{"formula": "CdAs2O6", "sg": "P-31m", "xc": "PET-OMAD-S (machine-learned potential)", "remark": "without LO-TO splitting", "highest optical phonon frequency at Γ [cm⁻¹]": 715}
{"formula": "In₄AlAs₂Sb₃", "sg": "Imm2, #44", "xc": "PBEsol", "remark": "without LO-TO splitting", "highest optical phonon frequency at Γ [cm⁻¹]": 312}
{"formula": "Nb-Rh-Ga compound NbRh₃Ga₂", "sg": "P4/mmm, #123", "xc": "PET-OMat-S (machine-learned potential)", "remark": "without LO-TO splitting", "highest optical phonon frequency at Γ [cm⁻¹]": 232}
{"formula": "Cs₂K₂OAt₂", "sg": "I4/mmm, #139", "case": "cell parameters taken from Cs₂Rb₂OAt₂", "xc": "r2SCAN+D3(BJ)", "remark": "without LO-TO splitting", "highest optical phonon frequency at Γ [cm⁻¹]": 276}
{"formula": "KGeTaO₅", "sg": "C2/c, #15", "xc": "r2SCAN", "remark": "without LO-TO splitting", "highest optical phonon frequency at Γ [cm⁻¹]": 948}
{"formula": "BeCdSn₂SbAs₃", "sg": "Cm, #8", "case": "(001) in-plane biaxial strain of -1.2%", "xc": "SevenNet-0 (machine-learned potential)", "remark": "without LO-TO splitting", "highest optical phonon frequency at Γ [cm⁻¹]": 431}
{"formula": "Zr-Ti-Au compound Zr₂TiAu", "sg": "P4/mmm, #123", "case": "(100) in-plane biaxial strain of +0.8%", "xc": "PET-OMat-S (machine-learned potential)", "remark": "without LO-TO splitting", "highest optical phonon frequency at Γ [cm⁻¹]": 237}
{"formula": "titanium molybdenum carbide (Ti₂Mo₂C₃)", "sg": "C2/m, #12", "xc": "MACE-MPA-0 (machine-learned potential)", "remark": "without LO-TO splitting", "highest optical phonon frequency at Γ [cm⁻¹]": 656}
{"formula": "BaAg2Br8", "sg": "I422", "case": "+2% uniaxial strain along [110]", "xc": "r2SCAN", "remark": "doubtful: it relaxed to a cell whose proportions differ from the given one's by over 8%; without LO-TO splitting", "highest optical phonon frequency at Γ [cm⁻¹]": 244}
{"formula": "potassium sodium selenide (K₃NaSe₂)", "sg": "P-4m2, #115", "xc": "SevenNet-0 (machine-learned potential)", "remark": "without LO-TO splitting", "highest optical phonon frequency at Γ [cm⁻¹]": 150}
{"formula": "Ir-Co compound IrCo₄", "sg": "I4/m, #87", "xc": "PET-OMat-S (machine-learned potential)", "remark": "without LO-TO splitting", "highest optical phonon frequency at Γ [cm⁻¹]": 227}
{"formula": "I₈BrCl₃", "sg": "P1, #1", "xc": "rVV10", "remark": "without LO-TO splitting", "highest optical phonon frequency at Γ [cm⁻¹]": 286}
{"formula": "hexagonal palladium monotelluride", "case": "+2.4% biaxial (10-10) strain at constant perpendicular cell length", "xc": "PET-MAD-S 1.6 (machine-learned potential)", "remark": "without LO-TO splitting", "highest optical phonon frequency at Γ [cm⁻¹]": 137}
{"formula": "Ti-Mo compound Ti₃Mo₂", "sg": "R-3m, #166", "case": "+2% biaxial (0001) strain at constant perpendicular cell length", "xc": "HISS", "remark": "without LO-TO splitting", "highest optical phonon frequency at Γ [cm⁻¹]": 277}
{"formula": "potassium magnesium antimonide (KMg₄Sb₃)", "sg": "P4/mmm, #123", "xc": "MACE-MPA-0 (machine-learned potential)", "remark": "without LO-TO splitting", "highest optical phonon frequency at Γ [cm⁻¹]": 246}
{"formula": "Sn₆STe₅", "sg": "P-3m1, #164", "xc": "MACE-MPA-0 (machine-learned potential)", "remark": "without LO-TO splitting", "highest optical phonon frequency at Γ [cm⁻¹]": 178}
{"formula": "MgScNO", "sg": "P4/mmm, #123", "xc": "r2SCAN", "remark": "without LO-TO splitting", "highest optical phonon frequency at Γ [cm⁻¹]": 558}
{"formula": "InZrF5", "sg": "Imm2", "xc": "SevenNet-0 (machine-learned potential)", "remark": "doubtful; without LO-TO splitting", "highest optical phonon frequency at Γ [cm⁻¹]": 566}
{"formula": "magnesium ruthenium oxide (MgRuO₄)", "sg": "Pnc2, #30", "case": "(001) in-plane biaxial strain of -0.8%", "xc": "r2SCAN", "remark": "without LO-TO splitting", "highest optical phonon frequency at Γ [cm⁻¹]": 723}
{"formula": "Na2TlPSe4", "sg": "I-42m", "case": "at 2 GPa", "xc": "LDA", "remark": "without LO-TO splitting", "highest optical phonon frequency at Γ [cm⁻¹]": 420}
{"formula": "Mg-Zr-Ir-Rh compound MgZrIrRh", "sg": "F-43m, #216", "case": "cell parameters taken from MgTiIrRh", "xc": "r2SCAN", "remark": "without LO-TO splitting", "highest optical phonon frequency at Γ [cm⁻¹]": 355}
{"formula": "beta-silicon nitride", "case": "pressure: 9 GPa", "expt.": "Si3N4 (beta, P63/m) at ambient pressure: highest zone-centre phonon = 1045 cm⁻¹ (ceramic, 300 K, micro-Raman)", "xc": "PBEsol", "remark": "without LO-TO splitting", "highest optical phonon frequency at Γ [cm⁻¹]": 1082}
{"formula": "Sc-Ti-Ir compound ScTiIr", "sg": "P-62m, #189", "xc": "PBEsol", "remark": "without LO-TO splitting", "highest optical phonon frequency at Γ [cm⁻¹]": 312}
{"formula": "In₄GeS₃", "sg": "I4/mmm, #139", "case": "uniaxial strain ε = +2% along [100]", "xc": "PBEsol", "remark": "without LO-TO splitting", "highest optical phonon frequency at Γ [cm⁻¹]": 215}